{"formula": "Ag3 Au2 In5 Sn2", "sg": "#8", "case": "(001) biaxial strain, ε = +2%", "xc": "PBEsol", "volume [Å³ per atom]": 21.9}
{"formula": "fcc Ir", "sg": "#225", "case": "(111) biaxial strain, ε = +1.5%", "xc": "PBE", "volume [Å³ per atom]": 14.8, "observed": "unstrained Ir (Fm-3m): volume 14.15 Å³/atom (diffraction)"}
{"formula": "Ba2 O6 Ru1 Ti1", "sg": "#225", "xc": "r2SCAN", "volume [Å³ per atom]": 12.8}
{"formula": "Ti", "sg": "Im-3m", "case": "at 5 GPa", "xc": "GFN1-xTB (tight binding)", "volume [Å³ per atom]": 17.2, "observed": "Ti (Im-3m) at ambient pressure: volume 17.68 Å³/atom (298 K, diffraction)"}
{"formula": "hexagonal diamond Sn", "sg": "P63/mmc", "xc": "PBE", "volume [Å³ per atom]": 37.3, "observed": "Sn (I41/amd): volume 27.06 Å³/atom (298 K, diffraction)"}
{"formula": "Hf1 O6 Pb2 Ti1", "sg": "#99", "xc": "PBE", "volume [Å³ per atom]": 13.8}
{"formula": "Co2 In1 Ni1", "sg": "#139", "case": "(001) biaxial strain, ε = -1.2%", "xc": "PET-OMat-S (machine-learned potential)", "volume [Å³ per atom]": 13.0}
{"formula": "Ga6N5P", "sg": "P-6m2", "xc": "PBE+D3(BJ)", "volume [Å³ per atom]": 16.9}
{"formula": "Hf1 Si8 Ti2 Zr1", "sg": "#38", "case": "(001) biaxial strain, ε = -1%", "xc": "PET-OMat-S (machine-learned potential)", "volume [Å³ per atom]": 15.3}
{"formula": "Pb2 Se1 Te1", "sg": "#156", "xc": "r2SCAN", "volume [Å³ per atom]": 40.2}
{"formula": "Al2 As3 In1", "sg": "#21", "xc": "MACE-MPA-0+D3(BJ) (machine-learned potential)", "volume [Å³ per atom]": 24.5}
{"formula": "WMoS4", "sg": "P-6m2", "case": "+1.2% uniaxial strain along [0001]", "xc": "GFN1-xTB (tight binding)", "remark": "doubtful: it relaxed to a cell whose proportions differ from the given one's by over 8%", "volume [Å³ per atom]": 17.5}
{"formula": "Al2 Ga3 Sb5", "sg": "#160", "xc": "PET-OMAD-S (machine-learned potential)", "volume [Å³ per atom]": 28.8}
{"formula": "Mg3CdZn2O6", "sg": "P3m1", "case": "at 2.5 GPa", "xc": "PET-OMat-S+D3(BJ) (machine-learned potential)", "volume [Å³ per atom]": 10.0}
{"formula": "Cu1 S1", "sg": "#216", "xc": "PBE", "volume [Å³ per atom]": 17.8, "observed": "Cu1 S1 (P63/mmc): volume 16.97 Å³/atom (diffraction)"}
{"formula": "Cu2V3S6Te", "sg": "P-62m", "xc": "vdW-DF-cx", "volume [Å³ per atom]": 16.4}
{"formula": "Ga3 In1 N4", "sg": "#115", "case": "(001) biaxial strain, ε = +2.4%", "xc": "GFN1-xTB (tight binding)", "volume [Å³ per atom]": 14.2}
{"formula": "C2 Cd1 Hg1 S6", "sg": "#148", "xc": "PBE", "volume [Å³ per atom]": 21.3}
{"formula": "Pt1 S1 Se3 Ti1", "sg": "#156", "xc": "PBE+D3(BJ)", "volume [Å³ per atom]": 20.1}
{"formula": "low quartz (SiO2)", "case": "(0001) biaxial strain, ε = +1%", "xc": "PET-OMAD-S+D3(BJ) (machine-learned potential)", "volume [Å³ per atom]": 12.6, "observed": "unstrained SiO2 (P3221): volume 12.56 Å³/atom (diffraction)"}
{"formula": "FePtNi6", "sg": "P4/mmm", "case": "+1.5% uniaxial strain along [001]", "xc": "SevenNet-0 (machine-learned potential)", "volume [Å³ per atom]": 11.6}
{"formula": "Ge1 Hf1 O8 Si2", "sg": "#119", "case": "(001) biaxial strain, ε = -3%", "xc": "MACE-MPA-0 (machine-learned potential)", "volume [Å³ per atom]": 9.9}
{"formula": "Ba2CuTeSe6", "sg": "I4/m", "case": "at 1 GPa", "xc": "r2SCAN", "volume [Å³ per atom]": 28.1}
{"formula": "PbCdS2", "sg": "I4/mcm", "case": "at 1.5 GPa", "xc": "r2SCAN", "volume [Å³ per atom]": 22.2}
{"formula": "cubic BaTiO3", "sg": "Pm-3m", "xc": "rigid-ion Morse (force field)", "volume [Å³ per atom]": 12.8, "observed": "volume 13.14 Å³/atom (298 K, diffraction)"}
{"formula": "S2 Se2 Sn1 Zr1", "sg": "#8", "case": "(100) biaxial strain, ε = +1.2%", "xc": "LDA", "volume [Å³ per atom]": 23.3}
{"formula": "Nb1 O10 Ta3", "sg": "#6", "case": "10 GPa", "xc": "PBEsol", "volume [Å³ per atom]": 13.2}
{"formula": "Li2 Na1 Sb1", "sg": "#225", "xc": "r2SCAN", "volume [Å³ per atom]": 19.8}
{"formula": "Cu1 Ga1 S1 Se1", "sg": "#24", "xc": "SevenNet-0 (machine-learned potential)", "volume [Å³ per atom]": 20.7}
{"formula": "Al1 N3 W2", "sg": "#156", "xc": "PBE", "volume [Å³ per atom]": 11.5}
{"formula": "Ag1 F6 Ge1 Rb1", "sg": "#156", "xc": "LDA", "remark": "doubtful: it relaxed to a cell whose proportions differ from the given one's by over 8%", "volume [Å³ per atom]": 13.0}
{"formula": "Si2 Ta1 V1", "sg": "#47", "xc": "PET-OMat-S (machine-learned potential)", "volume [Å³ per atom]": 14.4}